First-principles data

Crystal; Symmetry; Theory; Bulk modulus [GPa]; expt.
Rh₂(TeO₃)₃; P6₃/m, No. 176; r2SCAN; 52; -
NiW4S8; P21/m; r2SCAN; 51; -
scandium rhodium germanide ScRhGe; P-62m, No. 189; r2SCAN; 154; -
cesium silver hafnium selenide CsAgHfSe₃; Cmcm, No. 63; r2SCAN+rVV10; 38; -
caesium nitrate; R3m, No. 160; r2SCAN+rVV10; 20; CsNO3 (P31): bulk modulus 19.2 GPa
scheelite-type sodium bismuth double tungstate; I-4, No. 82; r2SCAN; 80; -
Zr₃GeN; Cmcm, No. 63; r2SCAN; 166; -
CoHPO₃·H₂O; Pnma, No. 62; r2SCAN+U+rVV10; 35; -
brannerite-type zinc metavanadate; -; r2SCAN+U; 62; bulk modulus 129 GPa (monoclinic ambient phase, 300 K, high-pressure synchrotron powder XRD)
scandium carbide Sc₄C₃; R-3m, No. 166; r2SCAN+rVV10; 111; Sc4C3 (I-43d): bulk modulus 157 GPa
CuGeAsSe; R3m, No. 160; r2SCAN; 70; -
Nd2Te3O12; C2/c; r2SCAN; 84; -